DFT results

When WMo2 (P-3m1) (+1.2% uniaxial strain along [0001]) is calculated with LDA, the density of states within about 0.2 eV of the Fermi energy is 0.541 states/eV per atom and the mean carrier speed at the Fermi energy is 7.803 10⁵ m/s.

When the barium scandium ruthenium oxide Ba2ScRuO6 (Fm-3m, no. 225) is calculated with PBEsol, the density of states within about 0.2 eV of the Fermi energy is 0.259 states/eV per atom, the spin polarization near the Fermi level is 26.05 % and the maximum site-projected spin moment is 1.707 μ_B. As measured, it has an ordered moment of 2.04 μB (for Ru, 3 K, neutron powder diffraction).

We ran PBE on the Co-Pd-Ni compound Co5PdNi (Cm, no. 8) (+1% biaxial strain in the (001) plane) and found that its density of states within about 0.2 eV of the Fermi energy is 1.147 states/eV per atom, its spin polarization near the Fermi level is -73.74 %, its maximum site-projected spin moment is 1.786 μ_B, its elastic strain energy is 1.882 meV/atom and its average in-plane normal stress (+ tensile, − compressive) is 2.583 GPa.

When the platinum nickel silicide Pt3NiSi4 (Pm, no. 6) (+3% biaxial strain in the (001) plane) is calculated with r2SCAN, the density of states within about 0.2 eV of the Fermi energy is 0.239 states/eV per atom.

When Pt (platinum) (Fm-3m, no. 225) is calculated with PBE, the density of states within about 0.2 eV of the Fermi energy is 1.895 states/eV per atom and the mean carrier speed at the Fermi energy is 4.076 10⁵ m/s.

We ran PBEsol on the Mn-Pt-Pd compound Mn5Pt2Pd3 (P2/m, no. 10) and found that its density of states within about 0.2 eV of the Fermi energy is 0.432 states/eV per atom, its spin polarization near the Fermi level is -35.19 % and its maximum site-projected spin moment is 3.806 μ_B.

We ran PBE on Pt2Si (diplatinum silicide) (P6_3/mmc, no. 194) (at 12 GPa) and found that its density of states within about 0.2 eV of the Fermi energy is 0.424 states/eV per atom.

We ran PBEsol on Zr4C3N (Pm-3m, no. 221) (on the lattice of Ti4C3N) and found that its density of states within about 0.2 eV of the Fermi energy is 0.166 states/eV per atom, its VRH shear modulus G is 289.3 GPa, its VRH-averaged elastic modulus E is 748.6 GPa, its elastic modulus C11 is 1312 GPa, its elastic modulus C12 is 252.1 GPa and its elastic modulus C44 is 188.2 GPa.

When the tantalum titanium silicide Ta2TiSi6 (C222, no. 21) (-1% uniaxial strain along [010]) is calculated with PBE, the density of states within about 0.2 eV of the Fermi energy is 0.232 states/eV per atom.

When body-centered cubic iridium is calculated with PBE, the density of states within about 0.2 eV of the Fermi energy is 1.734 states/eV per atom, the spin polarization near the Fermi level is -17.86 %, the maximum site-projected spin moment is 0.479 μ_B and the E − E_fcc is 610.0 meV/atom.

When ordered NbS1.5Se0.5 (P3m1, no. 156) is calculated with GFN1-xTB (tight binding), the density of states within about 0.2 eV of the Fermi energy is 1.484 states/eV per atom.

We ran PBE on B2 RhAl (Pm-3m) and found that its density of states within about 0.2 eV of the Fermi energy is 0.272 states/eV per atom.

When L12 Pd3Fe is calculated with TPSS, the density of states within about 0.2 eV of the Fermi energy is 0.814 states/eV per atom, the mean carrier speed at the Fermi energy is 2.982 10⁵ m/s, the spin polarization near the Fermi level is -51.17 % and the maximum site-projected spin moment is 3.300 μ_B. Measurements on it find an ordered moment of 3 μB (Cu3Au (L1_2) type, ordered, for Fe, extrapolated to 0 K, neutron diffraction and magnetization).

We ran LDA on rock-salt tantalum(IV) carbide (+1.5% uniaxial strain along [001]) and found that its density of states within about 0.2 eV of the Fermi energy is 0.320 states/eV per atom and its mean carrier speed at the Fermi energy is 9.364 10⁵ m/s.

We ran LDA on ZnSnN2 (zinc tin nitride) (P-6m2, no. 187) and found that its density of states within about 0.2 eV of the Fermi energy is 0.244 states/eV per atom.

We ran PBEsol on the Mn-Fe-Pd-Ni compound Mn2Fe2PdNi3 (P4mm, no. 99) (-0.75% uniaxial strain along [001]) and found that its density of states within about 0.2 eV of the Fermi energy is 0.796 states/eV per atom, its spin polarization near the Fermi level is -45.38 %, its maximum site-projected spin moment is 3.445 μ_B, its elastic strain energy is 0.209 meV/atom and its σ_uniaxial (tensile > 0) is -0.919 GPa.

When RbC8 (rubidium graphite) (P6/mmm, no. 191) (+2% uniaxial strain along [0001], other dimensions held) is calculated with LDA, the density of states within about 0.2 eV of the Fermi energy is 0.237 states/eV per atom, the elastic strain energy is 0.577 meV/atom and the σ_uniaxial (tensile > 0) is 0.913 GPa.

We ran optB88-vdW on the Ti-Co-Ag compound Ti2Co3Ag (R-3m, no. 166) and found that its density of states within about 0.2 eV of the Fermi energy is 1.622 states/eV per atom, its spin polarization near the Fermi level is -39.22 % and its maximum site-projected spin moment is 1.029 μ_B.

We ran PBEsol on the Co-Ru compound CoRu (Cmmm, no. 65) (at 6 GPa) and found that its density of states within about 0.2 eV of the Fermi energy is 1.575 states/eV per atom, its mean carrier speed at the Fermi energy is 3.340 10⁵ m/s, its spin polarization near the Fermi level is -18.96 % and its maximum site-projected spin moment is 1.555 μ_B.

When the barium lead ruthenium oxide BaPbRu2O6 (Imm2, no. 44) is calculated with PBE, the density of states within about 0.2 eV of the Fermi energy is 0.388 states/eV per atom, the spin polarization near the Fermi level is -38.59 % and the maximum site-projected spin moment is 1.336 μ_B.

When ordered PtGe0.5Si0.5 (Pmn2_1, no. 31) is calculated with optB88-vdW, the density of states within about 0.2 eV of the Fermi energy is 0.235 states/eV per atom.

When C5Si3 (P3m1, no. 156) is calculated with r2SCAN, the density of states within about 0.2 eV of the Fermi energy is 0.166 states/eV per atom.

We ran PBE on hcp elemental ruthenium (P6_3/mmc, no. 194) (-1.6% biaxial strain in the (10-10) plane) and found that its density of states within about 0.2 eV of the Fermi energy is 0.790 states/eV per atom, its mean carrier speed at the Fermi energy is 6.834 10⁵ m/s, its elastic strain energy is 15.07 meV/atom and its average in-plane normal stress (+ tensile, − compressive) is -11.32 GPa.

When PtPdGeSi (Pmn2_1, no. 31) (-1% uniaxial strain along [001]) is calculated with PBEsol, the density of states within about 0.2 eV of the Fermi energy is 0.251 states/eV per atom, the elastic strain energy is 0.709 meV/atom and the σ_uniaxial (tensile > 0) is -1.517 GPa.